compound; space group; system; method; average volume per atom [Å^3/atom]; experimental value
orthorhombic Nb₂WMo; Cmm2; +0.8% uniaxial strain along [100]; DFT-PBE; 17; -
monoclinic HfNbSn₂S₈; Cm; -1% biaxial strain in the (100) plane; PBE+D3(BJ); 21; -
hexagonal ZrTiN₂; P6̄m2; -; DFT (LDA); 10; -
hexagonal Ca₅Mn₄O₁₂; P6̄2m; -; PBE+U; 12; -
monoclinic NiAg₄; C2/m; -; EAM (force field); 16; -
CdI2-type MgCl₂; -; +1.5% biaxial strain in the (0001) plane; r2SCAN+D3(BJ); 23; unstrained MgCl2 (P-3m1): volume 22.68 Å³/atom (diffraction)
tetragonal PbHgSTe; P4/mmm; -; r2SCAN+SOC; 28; -
rock-salt HfC; -; -; rVV10; 13; -
trigonal TiSnNbS₆; P3m1; +2% uniaxial strain along [11-20]; PBE+D3(BJ); 20; -
hexagonal Sc₂Ni₁₂P₇; P6̄; -; DFT-PBE; 12; volume 12.20 Å³/atom (295 K, diffraction)
tetragonal ScAlN₂; P4/mmm; +1.6% biaxial strain in the (100) plane; DFT-PBEsol; 10; -
rhombohedral K₂CaC₂O₆; R3̄m; +4.5% uniaxial strain along [1-100]; PBEsol+D3; 13; unstrained K2CaC2O6 (R-3m): volume 13.83 Å³/atom (diffraction)
tetragonal HfZr₂N₃; I4/mmm; -2% biaxial strain in the (100) plane; PET-MAD-S 1.6 (machine-learned potential); 12; -
GaAl2As2Sb; P3m1; -; DFT-PBE; 26; -
tetragonal Ga₂PSb; P4/mmm; -; DFT-PBEsol; 20; -
MnGa2SiO6; P-6m2; -; PET-OMat-S (machine-learned potential); 11; -
orthorhombic Ca₃ZnO₄; Imm2; -; DFT (r2SCAN); 15; -
monoclinic Pt₂Ni₆GeSi₇; Pm; -3% biaxial strain in the (001) plane; DFT-PBE; 13; -
quartz-type AlAsO₄; -; +3% biaxial strain in the (0001) plane; DFT-PBEsol; 15; unstrained AlAsO4 (P3121): volume 13.61 Å³/atom (173 K, diffraction)
tetragonal Ba₃HfSn₂O₉; P4/mmm; -3% biaxial strain in the (001) plane; PET-OMat-S (machine-learned potential); 14; -
CoAs2; Pnnm; -; DFT-PBE; 16; CoAs2 (P21/c): volume 15.42 Å³/atom (diffraction)
monoclinic Sc₂InN₃; C2/m; C2/m order with 44% unlike pairs; MACE-MPA-0 (machine-learned potential); 12; -
MnNiP; P-62m; -0.8% biaxial strain in the (0001) plane; DFT-PBE; 11; -
BiScO3; P4mm; -; DFT-PBEsol; 14; BiScO3 (C2): volume 13.73 Å³/atom (diffraction)